Formula; Symmetry; Theory; Formation energy [eV/atom]; measured
N2H8ReI6; Fm-3m; r2SCAN+rVV10; -0.4; -
Ir2Ba2Na2O9; C2/c; r²SCAN; -1.7; -
Al4IrEuSi2; P4/mmm; PBE; -0.6; -
BeNa2As2; P-421m; HSEsol; -0.4; -
Li3Ni4MnO8; I4/mmm; r²SCAN; -1.6; -
Ba2GeSe4; P21/m; r2SCAN+rVV10; -1.6; -
bixbyite gadolinium sesquioxide; -; HSE06; -3.6; formation enthalpy = -1819.6 kJ/mol (298.15 K)
A15 AlV3; -; PBE; -0.1; -
LiMnO2; Imma; r2SCAN+U; -2.1; LiMnO2 (Pmmn): formation enthalpy = -839.4 kJ/mol (powder, 300 K)
Sc2NiPtP2; Pmc21; r²SCAN; -1.3; -
Cs3MnS4; I-43m; PBE; -0.9; -
α-diiron trioxide; -; r2SCANh; -1.8; formation enthalpy = -197.5 kcal/mol, or -1.713 eV/atom
PaLu2S4; P2/m; r²SCAN; -2.1; -
ZrOF2; C2/m; PBE; -3.6; -
SnIr2Y2; P4/mbm; r²SCAN; -0.8; -
indium oxide chloride; P213; HSEsol; -1.4; -